First-principles data

We ran SG4 on TiNb4 (C2/m) and found that its V/N is 17.3 A^3/atom.

When a Sc substitutional on Ti in rhombohedral ordered Hf0.75Ti0.25Al2 (R3m, no. 160) (1 in every 4 substituted) is calculated with PBEsol, the substitutional energy is -0.46 eV.

We ran HSE06+D3 on rhombohedral Sn2PtS6 (R-3, no. 148) and found that its unit-cell parameter a is 6.234 Å, its unit cell dimension c is 17.67 Å, its ρ is 5.234 g cm⁻³, its mean nearest-neighbour (NN) spacing is 2.413 Å and its average spacing between neighboring layers is 5.890 Å.

We ran PBEsol on tetragonal YSc2In2N5 (I4/mmm, no. 139) and found that its elastic-constant Debye temperature T_D is 615.8 K.

We ran r2SCAN on a neutral vacant Br site (next to 2 Ge and 1 Pb) in a sheet of PbGe2Br6 (27 atoms per supercell) and found that its theoretical largest energy gap near the Fermi level is 1.520 eV and its theoretical energy of the lowest unoccupied state relative to the highest occupied state is 0.663 eV.

We ran r2SCAN on the (110) surface of Mn2NiAl3 (P4/mmm) (7.8 Å film) and found that its work function is 4.56 eV.

When a Pt substitutional on Ge in alpha-quartz GeO2 (1 in every 9 substituted) is calculated with TASK, the net spin magnetisation per cell is 1.999 Bohr magnetons and the maximum spin magnetic moment on a single atom is 0.981 Bohr magnetons.

When B3 AlP is calculated with PET-MAD-S 1.6 (machine-learned potential), the compression modulus is 80 GPa. In the lab, AlP (F-43m) shows a bulk modulus of 95 GPa.

We ran LDA on orthorhombic ZrAuAl2 (Cmcm, no. 63) (remark: doubtful: it includes the strain energy of another functional's geometry) and found that its heat of formation is -0.58 eV per atom.

We ran PET-OMat-S (machine-learned potential) on a Ge substitutional on Si (next to 3 Ni and 6 Ti) in hexagonal TiNiSi (P-62m, no. 189) (1 in every 9 substituted) and found that its substitutional energy is 0.46 eV.

We ran r2SCAN on a neutral Mg-on-Pd antisite (next to 8 Mg and 6 Pd) in Mg3HfPd4 (P4/mmm) (32-atom cell, from the pure elements) and found that its E_f is 1.30 eV.

When orthorhombic Cs4KRb3Hg4Te4 (P222, no. 16) is calculated with r2SCAN, the heat of formation is -0.92 eV per atom.

We ran LDA on the (101) surface of tetragonal ScZr2Ni2 (P4/mbm, no. 127) (10.4 Å thin film) and found that its density of states within about 0.2 eV of the Fermi energy is 1.113 states/eV per atom.

When Ga substituting for Ge in SrRuFeGe2 (I-4m2) (10% Ga) is calculated with PBEsol, the unit-cell parameter a is 4.076 Å, the unit cell dimension c is 10.87 Å, the average distance from the dopant site to its 4 nearest neighbors is 2.451 Å and the volume change per atom is 0.162 %.

We ran r2SCAN on the (11-20) surface of ScCu4P2 (R-3m) (5.9 Å film) and found that its mean nearest-neighbour (NN) spacing is 2.370 Å, its extent of the slab's atomic coordinates along the surface normal is 4.170 Å and its closest atom–atom distance is 2.269 Å.

We ran HSE06 on an As substitutional on S (site 1 of 2) in monoclinic SrB2S4 (P2/m, no. 10) (1 in every 16 substituted) and found that its unit-cell parameter a is 5.213 Å, its b-axis lattice constant is 10.28 Å, its unit cell dimension c is 10.39 Å, its average distance from the dopant site to its 2 nearest neighbors is 2.075 Å and its volume change per atom is 1.209 %.

When the (001) surface of tetragonal ZrNi4P2 (P42/mnm, no. 136) (8.9 Å thin film) is calculated with PBEsol, the E_surf is 2.29 J m⁻².

We ran PBEsol on the (101) surface of MoSi2-type Au2Al (9.3 Å thin film) and found that its E_surf is 1.37 J m⁻².

We ran r2SCAN+D3(BJ) on a two-dimensional structure of monoclinic In2Sb4Te9 (Cm, no. 8) (2L) and found that its theoretical bandgap energy is 0.42 eV.

When P substituting for S in In3Se2S (C2/m) (1 in 6) is calculated with r2SCAN+D3(BJ), the average distance from the dopant site to its 3 nearest neighbors is 2.576 Å.

When the (010) surface of MnP-type NiGe (3.4 Å thin film) is calculated with r2SCAN, the density of states within about 0.4 eV of the Fermi energy is 0.681 states/eV per atom.

We ran N12 on tetragonal CuO (P42/mmc, no. 131) and found that its V/N is 10.7 A^3/atom. Experiment gives CuO (C2/c) a volume of 10.13 Å³/atom (diffraction).

We ran r2SCAN on the (11-20) surface of trigonal PdAuSnBi (P3m1, no. 156) (4.3 Å thin film) and found that its mean nearest-neighbour (NN) spacing is 2.685 Å, its extent of the slab's atomic coordinates along the surface normal is 2.852 Å and its closest atom–atom distance is 2.647 Å.

We ran HSEsol on the (100) surface of tetragonal YbCuAs2 (P4/nmm, no. 129) (5.8 Å thin film) and found that its density of states within about 0.2 eV of the Fermi energy is 0.677 states/eV per atom.

We ran LDA on the (001) surface of orthorhombic MnAl2Ge (Cmcm, no. 63) (15.7 Å thin film) (remark: doubtful: it includes the strain energy of another functional's geometry) and found that its E_surf is 1.68 J m⁻².

When tetragonal Sc5IrZn4 (P4/mmm, no. 123) is calculated with PBEsol, the density of states within about 0.2 eV of the Fermi energy is 0.813 states/eV per atom.

When a neutral P vacancy in Ti4C2SbP (P-6m2) (32-atom cell) is calculated with r2SCAN+SOC, the density of states within about 0.4 eV of the Fermi energy is 0.518 states/eV per atom.

When Pd2AuIn2 (P4/mbm) is calculated with PBEsol, the lowest ω_opt(Γ) (< 0 if imaginary) is 11.99 cm⁻¹.

When a neutral Ti-on-W antisite defect in tetragonal Ti5WRu4 (P4/mmm, no. 123) (40 atoms per supercell) is calculated with r2SCAN, the density of states within about 0.4 eV of the Fermi energy is 0.475 states/eV per atom.

When a vanadium substitutional on Ti in tetragonal Ti2Ru (I4/mmm, no. 139) (1 in every 18 substituted) is calculated with r2SCAN-L, the density of states within about 0.4 eV of the Fermi energy is 0.947 states/eV per atom.

When a neutral vacant Fe site (next to 7 Al and 5 Fe) in monoclinic Fe3Al4 (C2/m, no. 12) (42 atoms per supercell) is calculated with PBEsol, the density of states within about 0.4 eV of the Fermi energy is 0.626 states/eV per atom, the electron spin polarization in an energy window around E_F is -24.01 %, the net spin magnetisation per cell is 25.53 Bohr magnetons and the maximum spin magnetic moment on a single atom is 1.926 Bohr magnetons.

We ran PBEsol on an Y substitutional on Ca (site 2 of 3) in rhombohedral Ca3Gd4O9 (R3, no. 146) (1 in every 6 substituted) and found that its net spin magnetisation per cell is 55.03 Bohr magnetons and its maximum spin magnetic moment on a single atom is 6.819 Bohr magnetons.